TiO2 (titanium(IV) oxide) (P3121, No. 152), neutral hydrogen interstitial, 27-atom cell
functional: DFT (PBEsol)
computed max. energy gap near EF: 3.318 eV
computed HOMO-LUMO gap: 0.000 eV
expt.: undoped TiO2 (phase not stated): band gap = 3.03 eV (300 K)

Ga4Al3As7 (P1, No. 1), tellurium on the arsenic site (site 6 of 7), 1 in 14
functional: DFT (PBEsol)
computed max. energy gap near EF: 0.978 eV
computed HOMO-LUMO gap: 0.000 eV

geikielite (magnesium titanium trioxide) (R-3, No. 148), niobium on the titanium site, 12.5% Nb
functional: DFT (r2SCAN)
computed max. energy gap near EF: 3.905 eV
computed HOMO-LUMO gap: 0.000 eV
expt.: undoped MgTiO3 (R-3): band gap = 3.7 eV (298 K)

AlGa2N3 (Cmc21, No. 36)
functional: HSEsol
computed max. energy gap near EF: 3.998 eV
computed HOMO-LUMO gap: 3.998 eV
expt.: AlGa2N3 (alloy, P63mc): band gap = 4.09 eV (film, photoluminescence peak)

HfTiO4 (hafnium titanate) (P21/m, No. 11), neutral titanium vacancy, 24-atom cell
functional: DFT (PBE)
computed max. energy gap near EF: 3.017 eV
computed HOMO-LUMO gap: 0.000 eV
expt.: HfTiO4 (orthorhombic, Pbcn): optical gap = 3.42 eV (nanostructure, nanocrystalline sputtered film, allowed indirect transition, optical transmission)

GaAl5N6 (Cm, No. 8), neutral nitrogen vacancy (site 4 of 6), 24-atom cell
functional: hybrid DFT (HSE06)
computed max. energy gap near EF: 2.519 eV
computed HOMO-LUMO gap: 0.000 eV

In7Sb7S7P2Te12 (P1), close pair
functional: r²SCAN+D3(BJ)
remark: doubtful: the cells may differ in a second way, such as a distortion that only some of them made, so their differences needn't come from the stated change
computed max. energy gap near EF: 0.609 eV

WMoS2Se2 (P-6m2, No. 187), neutral sulfur vacancy, under -1.5% of biaxial strain in the (0001) plane (on the ordered crystal's own axes), 24-atom cell
functional: hybrid DFT (HSE06)
computed max. energy gap near EF: 0.933 eV
computed HOMO-LUMO gap: 0.933 eV
expt.: WMoS2Se2 (alloy, P63/mmc): optical gap = 1.74 eV (nanostructure, UV-Vis absorbance)

InAl2N3 (P3m1, No. 156)
functional: DFT (r2SCAN)
computed max. energy gap near EF: 1.591 eV
computed HOMO-LUMO gap: 1.591 eV

Al2SbAs (P-4m2, No. 115), phosphorus on the arsenic site, 1 in 8
functional: DFT (PBEsol)
computed max. energy gap near EF: 0.645 eV
computed HOMO-LUMO gap: 0.645 eV

Al6Sb5As (Pm, No. 6)
functional: hybrid DFT (HSE06)
computed max. energy gap near EF: 1.418 eV
computed HOMO-LUMO gap: 1.418 eV

CdHgZn2S4 (P3m1, No. 156), aluminum on the zinc site (site 2 of 2), 1 in 8
functional: r²SCAN+rVV10
computed max. energy gap near EF: 0.896 eV
computed HOMO-LUMO gap: 0.000 eV

wurtzite cuprous hydride, neutral oxygen interstitial, 48-atom cell
functional: DFT (r2SCAN)
computed max. energy gap near EF: 0.971 eV
computed HOMO-LUMO gap: 0.971 eV

ferroelectric lithium metatantalate, neutral tantalum on the lithium site, 40-atom cell
functional: DFT (PBE)
computed max. energy gap near EF: 2.678 eV
computed HOMO-LUMO gap: 0.141 eV
expt.: undoped LiTaO3 (R3c): band gap = 4.7 eV

Pb5S4Te (C2/m), neutral S-on-Pb antisite (site 2 of 3), 30-atom cell
functional: hybrid DFT (HSE06)
computed max. energy gap near EF: 1.198 eV
computed HOMO-LUMO gap: 1.198 eV

ZrSeS2, hafnium on the zirconium site (next to 4 S and 4 Se) in a sheet, 1 in 8
functional: WC
computed max. energy gap near EF: 0.789 eV
computed HOMO-LUMO gap: 0.789 eV

ferroelectric orthorhombic zirconium(IV) oxide, neutral hydrogen interstitial, 24-atom cell
functional: DFT (PBEsol)
computed max. energy gap near EF: 3.829 eV
computed HOMO-LUMO gap: 0.000 eV
expt.: undoped ZrO2 (phase not stated): band gap = 5.6 eV (nominal reported gap)

AlPO4 (I-4), Pb substituting for Al, under -1% of biaxial strain in the (001) plane, 1 in 8
functional: DFT-LDA
computed max. energy gap near EF: 3.909 eV
computed HOMO-LUMO gap: 0.247 eV
expt.: undoped AlPO4 (phase not stated): optical gap = 8.1 eV

WMo3S4Se4 (Pm, No. 6), neutral selenium vacancy (site 4 of 4), 24-atom cell
functional: DFT-LDA
computed max. energy gap near EF: 0.279 eV
computed HOMO-LUMO gap: 0.279 eV

beta-ruthenium tetraphosphide
functional: DFT (PBE)
computed max. energy gap near EF: 1.081 eV
computed HOMO-LUMO gap: 1.081 eV
expt.: band gap = 0.64 eV (h, triclinic, powder, 400 to 550 K, thermal gap, twice the resistivity activation energy, resistivity vs temperature)

defect chalcopyrite CdAl2Te4
functional: HSE06@PBE
computed max. energy gap near EF: 2.355 eV
computed HOMO-LUMO gap: 2.355 eV

Sc3AlN4 (P4/mmm, No. 123)
functional: HSEsol
computed max. energy gap near EF: 1.019 eV
computed HOMO-LUMO gap: 1.019 eV

GeSb2Te4 (GST-124), neutral tellurium on the antimony site (site 2 of 2) in a sheet, 28-atom cell
functional: DFT (r2SCAN)
computed max. energy gap near EF: 0.371 eV
computed HOMO-LUMO gap: 0.000 eV

Sn2S3Se (Cm, No. 8), chlorine on the sulfur site (site 5 of 6), 16.7% Cl
functional: r²SCAN+D3(BJ)
computed max. energy gap near EF: 0.889 eV
computed HOMO-LUMO gap: 0.000 eV

CdZnTe2 (P1)
functional: DFT (r2SCAN)
computed max. energy gap near EF: 1.369 eV
computed HOMO-LUMO gap: 1.369 eV

galena (lead monosulfide) (Fm-3m, No. 225)
functional: DFT-LDA
computed max. energy gap near EF: 0.261 eV
computed HOMO-LUMO gap: 0.261 eV
expt.: band gap = 0.41 eV (bulk)

WMoS4 (P-6m2, No. 187), chromium on the tungsten site, 1 in 4
functional: hybrid DFT (HSE06)
remark: doubtful
computed max. energy gap near EF: 1.224 eV
computed HOMO-LUMO gap: 1.224 eV
expt.: undoped WMoS4 (alloy, P63/mmc): band gap = 1.4 eV (photoluminescence at ambient conditions)

alpha-cristobalite silicon(IV) oxide, neutral hydrogen interstitial, 24-atom cell
functional: DFT-LDA
computed max. energy gap near EF: 3.034 eV
computed HOMO-LUMO gap: 3.034 eV
expt.: undoped SiO2 (amorphous, fused silica): band gap = 8.9 eV

6H-zinc monosulfide, neutral sulfur interstitial, 36-atom cell
functional: PBE0@PBE
computed max. energy gap near EF: 3.440 eV
computed HOMO-LUMO gap: 3.440 eV
expt.: undoped ZnS (6H, P63mc): band gap = 3.84 eV

MgCd2ZnO4 (Pm), neutral Mg vacancy, 32-atom cell
functional: PBE+D3(BJ)
computed max. energy gap near EF: 0.785 eV
computed HOMO-LUMO gap: 0.000 eV

Cd3S2Se (P3m1, No. 156)
functional: DFT (PBE)
computed max. energy gap near EF: 0.627 eV
computed HOMO-LUMO gap: 0.627 eV

LiSrTiH6 (F-43m), V substituting for Ti, 1 in 4
functional: DFT (PBEsol)
computed max. energy gap near EF: 1.240 eV
computed HOMO-LUMO gap: 0.000 eV